First-principles data

According to r2SCAN, a Cd-for-Hg substitution in ordered Hg0.5Zn0.5S (space group P-4m2, tetragonal) (1/8 substitution) has a calculated widest gap near the Fermi level of 1.019 eV and a calculated gap between filled and empty levels of 1.019 eV.
At the r2SCAN level, a neutral missing Ba atom in Sr2BaS3 (space group P-3m1, trigonal) (24-atom supercell) (remark: doubtful: the moment doesn't fit the electron count, so bands are partly filled on this k-mesh) shows a calculated widest gap near the Fermi level of 2.908 eV and a calculated gap between filled and empty levels of 0.000 eV.
At the DD-r2SCANH level, a neutral missing O atom (site 2 of 2) in ScGe2TaO8 (space group I-4, tetragonal) (24-atom supercell) shows a calculated widest gap near the Fermi level of 4.130 eV and a calculated gap between filled and empty levels of 4.130 eV.
At the M05 level, ordered SrS0.8Se0.2 (space group C2/m, monoclinic) shows a calculated widest gap near the Fermi level of 4.554 eV and a calculated gap between filled and empty levels of 4.554 eV.
According to HSE06, Sc4In2AlN7 (space group C2/m) has a calculated widest gap near the Fermi level of 2.042 eV and a calculated gap between filled and empty levels of 2.042 eV.
At the DD-RSH-CAM level, a neutral Na-on-Si antisite in LiNaSiH6 (space group P312, trigonal) (72-atom supercell) shows a calculated widest gap near the Fermi level of 2.511 eV and a calculated gap between filled and empty levels of 0.000 eV.
At the evGW@r2SCAN level, a Se-for-S substitution in CdI2-type silicon(IV) sulfide (space group P-3m1, trigonal) (5.56% Se substitution) shows a calculated widest gap near the Fermi level of 2.621 eV and a calculated gap between filled and empty levels of 2.621 eV.
According to DD-RSH-CAM, an Al-for-Pb substitution in PbGeI4 (space group C2/m, monoclinic) (16.7% Al substitution) has a calculated widest gap near the Fermi level of 1.408 eV, a calculated gap between filled and empty levels of 1.090 eV, a net spin moment of the cell of 1 μB and a largest spin moment on one atom of 0.419 μB.
According to HSE06, a neutral native Ba interstitial in FeBaO6I (space group P312, trigonal) (27-atom supercell) (remark: not the ground state; doubtful) has a calculated widest gap near the Fermi level of 0.887 eV.
According to HSE06, β-magnesium molybdate has a calculated widest gap near the Fermi level of 5.392 eV and a calculated gap between filled and empty levels of 5.392 eV. As measured, it has a band gap of 4.97 eV (single crystal, optical absorption edge).
At the r2SCAN+D3(BJ)-ATM level, a neutral missing Ga atom (site 3 of 6) in Ga6InP5As2 (space group R3m, rhombohedral) (42-atom supercell) (remark: doubtful: the moment doesn't fit the electron count, so bands are partly filled on this k-mesh) shows a calculated widest gap near the Fermi level of 0.496 eV and a calculated gap between filled and empty levels of 0.000 eV.
According to PBEsol, rhombohedral Al4C3 (space group R-3m) has a calculated widest gap near the Fermi level of 1.251 eV and a calculated gap between filled and empty levels of 1.251 eV. Experiment gives Al4C3 (R-3m) a band gap of 3.0 eV (approximate value).
According to DD-r2SCANH, Hg2Cd4S5Te (space group C222, orthorhombic) has a calculated widest gap near the Fermi level of 1.480 eV and a calculated gap between filled and empty levels of 1.480 eV.
According to N12, F substituting for O (site 2 of 2) in a sheet of MoO2Cl2 (1 in 8) (remark: doubtful) has a calculated widest gap near the Fermi level of 1.558 eV.
According to TASK, zinc-blende magnesium telluride has a calculated widest gap near the Fermi level of 4.362 eV and a calculated gap between filled and empty levels of 4.362 eV. When it is measured, the band gap is 3.6 eV.
According to HSE06, Zn substituting for In (site 2 of 3) in ScIn3Ga4N8 (space group Pm) (1 in 6) has a calculated widest gap near the Fermi level of 1.680 eV and a calculated gap between filled and empty levels of 0.000 eV.
At the r2SCAN level, an In-for-Sr substitution (4-fold site) in strontium hafnium oxide (space group Cmcm, orthorhombic) (1/8 substitution) shows a calculated widest gap near the Fermi level of 2.027 eV and a calculated gap between filled and empty levels of 0.615 eV. As measured, undoped SrHfO3 (cubic perovskite, Pm-3m) has a band gap of 6.1 eV.
At the revPBE0 level, a neutral Al interstitial in MgAl4O7 (space group C2/c) (48-atom cell) shows a calculated widest gap near the Fermi level of 2.325 eV, a calculated gap between filled and empty levels of 2.302 eV, a net spin moment of the cell of 1 μB and a largest spin moment on one atom of 0.091 μB.
At the DD-RSH-CAM level, Hf4Ca4O11 (space group Pm, monoclinic) shows a calculated widest gap near the Fermi level of 3.729 eV and a calculated gap between filled and empty levels of 2.090 eV.
According to RS-DDH, a Mn-for-Mg substitution in Mg2PN3 (space group Cmc21, orthorhombic) (1/16 substitution) has a calculated widest gap near the Fermi level of 5.132 eV, a calculated gap between filled and empty levels of 5.132 eV, a net spin moment of the cell of 5 μB and a largest spin moment on one atom of 4.223 μB. In the lab, undoped Mg2PN3 (Cmc21) shows a band gap of 5.0 eV (powder, diffuse reflectance).
According to HSE06, a Cu-for-Ta substitution in VTa2O6 (space group P42/mnm, tetragonal) (1/8 substitution) (remark: not the ground state; doubtful: the cell isn't fully relaxed) has a calculated widest gap near the Fermi level of 1.141 eV, a calculated gap between filled and empty levels of 1.141 eV, a net spin moment of the cell of 8 μB and a largest spin moment on one atom of 1.658 μB.
According to evGW0@r2SCAN, VCoO4 (space group Cmcm, orthorhombic) has a calculated widest gap near the Fermi level of 2.494 eV and a calculated gap between filled and empty levels of 2.494 eV.
According to RS-DDH, AlSc5YN7 (space group Cm, monoclinic) has a calculated widest gap near the Fermi level of 1.002 eV and a calculated gap between filled and empty levels of 1.002 eV.
At the HISS level, a Hg-for-Zn substitution in ordered ZnSnAs1.5Sb0.5 (space group C2, monoclinic) (1/8 substitution) shows a calculated widest gap near the Fermi level of 0.735 eV and a calculated gap between filled and empty levels of 0.735 eV.
At the LDA level, β-zinc pyrovanadate shows a calculated widest gap near the Fermi level of 1.925 eV and a calculated gap between filled and empty levels of 1.925 eV.
At the DD-RSH-CAM level, a neutral missing Al atom (site 1 of 2) in Hf3Al2Sr3O12 (space group R3, rhombohedral) (40-atom supercell) (remark: doubtful) shows a calculated widest gap near the Fermi level of 4.373 eV.
At the HSE06 level, Sr substituting for Ba in BaO (space group P42/mnm) (1 in 16) shows a calculated widest gap near the Fermi level of 2.910 eV and a calculated gap between filled and empty levels of 2.910 eV. Experiment gives undoped BaO (rocksalt, Fm-3m) a band gap of 4.0 eV.
According to HISS, an Au-for-Si substitution in beta-trisilicon tetranitride (1/18 substitution) has a calculated widest gap near the Fermi level of 3.220 eV, a calculated gap between filled and empty levels of 1.795 eV, a net spin moment of the cell of 1 μB and a largest spin moment on one atom of 0.275 μB. Experiment gives undoped Si3N4 (amorphous) a band gap of 5.0 eV (stoichiometric).
At the HSE06 level, ordered GeS0.5Se0.25Te0.25 (space group Cc, monoclinic) shows a calculated widest gap near the Fermi level of 1.262 eV and a calculated gap between filled and empty levels of 1.262 eV.
At the AK13 level, an As-for-Se substitution in tetradymite-type Sb2SeTe2 (1/13 substitution) shows a calculated widest gap near the Fermi level of 0.583 eV and a calculated gap between filled and empty levels of 0.000 eV. As measured, undoped Sb2SeTe2 (R-3m) has a band gap of 0.34 eV (296 K, optical transmission).
According to PBEsol0, CuFr5O2Po (space group P4/mmm, tetragonal) has a calculated widest gap near the Fermi level of 2.034 eV and a calculated gap between filled and empty levels of 2.034 eV.
According to HISS, a neutral O vacancy (site 4 of 4) in LaYSc2O6 (space group Pmn21) (40-atom cell) has a calculated widest gap near the Fermi level of 4.116 eV and a calculated gap between filled and empty levels of 2.502 eV.